DFT results

AgP2BiSe6, sheet, isotropic in-plane strain of +3%; HSE06@PBE; electron affinity (EA): 4.1 eV
PtPdTe2S2 in P2/m, no. 10; PET-OMat-S (machine-learned potential); bulk modulus: 46 GPa
TaPd5 in F-43m, no. 216, in the HfPd5 lattice; DFT-r2SCAN; theoretical band gap: 0.0 eV
CsLaMoO5 in P4/nmm, no. 129; revPBE (remark: doubtful); direction-averaged hole mass mh (harmonic mean): 2.792 mₑ
Cd2Hg2S3Se in P3m1, no. 156, biaxial ε∥ = -2%, (10-10) plane; DFT (LDA) (remark: doubtful: so small a gap may close between the k-points); theoretical band gap: 0.1 eV
WCrO4 in P-421m, no. 113, biaxial ε∥ = +3%, (110) plane; DFT-PBEsol; total magnetic moment per atom: 0.0 μ_B/atom
tetragonal WO3 in P4/ncc; GLLB-SC; theoretical band gap: 2.6 eV [lab value: WO3 (P21/c): band gap = 2.8 eV (n-type)]
spinel ZnCo2S4, biaxial ε∥ = +2.4%, (110) plane; DFT-PBEsol; cell volume per atom: 16 Å^3/atom
PbHgS2 in R-3m, no. 166; r2SCAN+rVV10+SOC (remark: doubtful: so small a gap may close between the k-points); theoretical band gap: 0.1 eV
boron monophosphide in P63/mmc, no. 194; rVV10; C44: 6.60 GPa; Poisson's ratio νH in the Hill approximation: 0.227 [lab value: BP (F-43m): Poisson's ratio = 0.15 (polycrystal, derived from nanoindentation modulus and X-ray bulk modulus)]
LiBiO3 in C2/m; DFT-PBEsol (remark: doubtful); average ε∞: 4.677; direction-averaged n(0): 2.163
InGa6AlN8 in Cm, +3% uniaxial strain along [100], other dimensions held; PBEsol+D3(BJ); conduction-band effective mass: 0.15 mₑ
cadmium germanium diphosphide in R3m, no. 160, biaxial ε∥ = -3%, (0001) plane; PET-OMat-S (machine-learned potential); strain energy: 15.68 meV atom⁻¹; mean in-plane stress σ∥ (positive = tensile): -3.522 GPa
WMoSSe3 in P3m1, -1.5% biaxial strain in the (0001) plane; PET-OMat-S+D3(BJ) (machine-learned potential); strain energy: 6.232 meV atom⁻¹; mean in-plane stress σ∥ (positive = tensile): -3.562 GPa
Mg6S4SeTe in P3m1, no. 156; PET-MAD-S 1.6 (machine-learned potential) (remark: without LO-TO splitting); ω_max(Γ): 403 cm^-1
In2Ga2Al3P7 in I-4m2, no. 119; DFT-PBE; theoretical band gap: 1.6 eV
Ge2COS in Cc, no. 9, +1.5% equibiaxial strain in (001), other strain components zero; DFT-PBEsol; conduction-band effective mass: 0.36 mₑ
Zr3MoSi4 in Pm, no. 6, in the Ti3MoSi4 lattice; DFT-PBE; average nearest-neighbor distance: 2.463 Å; Zr-site bond length averaged over the 7 nearest neighbours: 2.630 Å
Sr2ZnWO6 in P21/c; DFT-PBEsol; a-axis length: 5.613 Å; lattice parameter b: 5.607 Å; c-axis length: 9.694 Å; ρ: 6.944 g cm⁻³; average nearest-neighbor distance: 2.058 Å; angle between the a and c axes of the conventional cell: 125.3 degrees [lab value: a = 5.63, b = 5.606 Å (powder X-ray diffraction, on the paper's own axes)]
SnSSe in Cm, +1.2% biaxial strain in the (100) plane; PET-OMAD-S+D3(BJ) (machine-learned potential); strain energy: 1.557 meV atom⁻¹; mean in-plane stress σ∥ (positive = tensile): 0.897 GPa
Li2N2S3O3 in C2, no. 5, uniaxially strained by +2% along [100], zero transverse strain; PBE+D3; strain energy: 1.028 meV atom⁻¹; axial stress under uniaxial loading (tensile positive): 1.169 GPa
hexagonal molybdenum(IV) telluride, ε_[11-20] = -2%, uniaxial; rev-vdW-DF2 (remark: without LO-TO splitting); ω_max(Γ): 286 cm^-1 [lab value: unstrained MoTe2 (P63/mmc): highest zone-centre phonon = 290 cm⁻¹ (micro-Raman)]
Hg2Zn2S3Se in P3m1, no. 156; DFT (LDA); arithmetic mean of the Voigt and Reuss shear moduli: 21.85 GPa; Young's modulus (Voigt–Reuss–Hill average): 59.29 GPa; C11: 91.78 GPa; C12: 52.18 GPa; C13: 52.24 GPa; C33: 132.0 GPa
Ta3Nb in Cmmm; DFT-r2SCAN; cell volume per atom: 18 Å^3/atom
SrPbTi2O6 in I-42m, no. 121; WC (remark: doubtful); direction-averaged hole mass mh (harmonic mean): 1.036 mₑ
dibismuth triselenide, sheet; WC; theoretical lowest direct bandgap: 1.235 eV
α-quartz SiO2 in P3221, at 1.5 GPa; DFT-PBEsol (remark: without LO-TO splitting); ω_max(Γ): 1133 cm^-1 [lab value: SiO2 (P3221) at ambient pressure: highest zone-centre phonon = 1157 cm⁻¹ (1.5 K, infrared reflectivity fit)]
Cu2ZnZrS4 in I-42m; optB88-vdW; theoretical band gap: 1.0 eV
niobium(IV) oxide in C2/m, no. 12, ε_[001] = -3%, uniaxial; DFT-PBE; cell volume per atom: 14 Å^3/atom [lab value: unstrained NbO2 (I41/a): volume = 11.72 Å³/atom (diffraction)]
BaAl2SnO6 in P4/mmm, no. 123; DFT-PBE; ρ: 6.050 g cm⁻³; average nearest-neighbor distance: 2.037 Å; a-axis length: 3.855 Å; c-axis length: 7.498 Å; Sn-site bond length averaged over the 12 nearest neighbours: 2.597 Å
TaNbIr2 in P4/mmm, no. 123, biaxial ε∥ = -0.8%, (001) plane; DFT-PBEsol (remark: without LO-TO splitting); ω_max(Γ): 224 cm^-1
AlInO3 in R-3, no. 148; DFT-r2SCAN; conduction-band effective mass: 0.30 mₑ